## MgGa$_{2}$SiN$_{4}$ (space group I$\bar{4}$2m, #121)
r²SCAN results
V/N: 10.9 Å^3/atom

## ordered W$_{0.5}$Mo$_{0.5}$Si$_{0.25}$Ge$_{1.75}$ (space group I4mm, #107)
HSE results
V/N: 14.7 Å^3/atom

## t-ZrO$_{2}$
SCAN+rVV10 results
V/N: 11.2 Å^3/atom
measured: volume 11.16 Å³/atom (diffraction)

## ScAgIn2 (space group Fm-3m)
rSCAN results
V/N: 21.2 Å^3/atom

## ordered Sn$_{0.25}$Si$_{0.75}$ (space group P3m1, #156)
r²SCAN results
V/N: 23.5 Å^3/atom

## AgCuZnSiSe$_{4}$ (space group I$\bar{4}$, #82)
PET-OMat-S (machine-learned potential) results
V/N: 23.4 Å^3/atom

## CaLaAsS (space group R3m, #160)
r²SCAN results
V/N: 26.9 Å^3/atom

## Sr$_{2}$HgGe (space group I4/mmm, #139)
MACE-MPA-0 (machine-learned potential) results
V/N: 30.4 Å^3/atom

## K3LuV2O8 (space group P-3m1)
r²SCAN results
V/N: 15.9 Å^3/atom
measured: volume 16.07 Å³/atom (293 K, diffraction)

## CaScSb (space group P4/nmm, #129)
HSE results
V/N: 27.1 Å^3/atom

## GeSi3 (space group I-42d)
Tersoff (force field) results
V/N: 20.6 Å^3/atom

## rhombohedral BiFeO$_{3}$
MACE-MPA-0 (machine-learned potential) results
V/N: 13.1 Å^3/atom
measured: volume 12.48 Å³/atom (diffraction)

## Ca3NP (space group P63/mmc)
PET-MAD-S 1.6 (machine-learned potential) results
V/N: 21.2 Å^3/atom
measured: Ca3NP (Pm-3m): volume 21.16 Å³/atom (diffraction)

## SrGa$_{2}$H$_{2}$ (space group P$\bar{3}$m1, #164)
optB88-vdW results
V/N: 15.8 Å^3/atom
measured: volume 15.71 Å³/atom (diffraction)

## φ-AgIn2 (space group I4/mcm), at 0.5 GPa
HSE results
V/N: 22.5 Å^3/atom
measured: AgIn2 (I4/mcm) at ambient pressure: volume 22.17 Å³/atom (diffraction)

## H3F2 (space group P1), at 6 GPa
PET-OMAD-S+D3(BJ) (machine-learned potential) results
V/N: 7.4 Å^3/atom